DFT results

AgNO2 in Imm2 / r2SCAN+rVV10 / V/N 12.8 Å³/atom; vs experiment: volume = 14.10 Å³/atom (diffraction)
Sr3Au4Ga4 in Immm, neutral Sr vacancy / r2SCAN meta-GGA / M_tot(with vacancy) − M_tot(pristine) 0.00 Bohr magnetons
LaPd5P2 in Immm, (121) surface / r2SCAN meta-GGA / E_surf 1.10 J m-2
Sc5Sn3 in P63/mcm / r2SCAN+rVV10 / bulk modulus K 80 GPa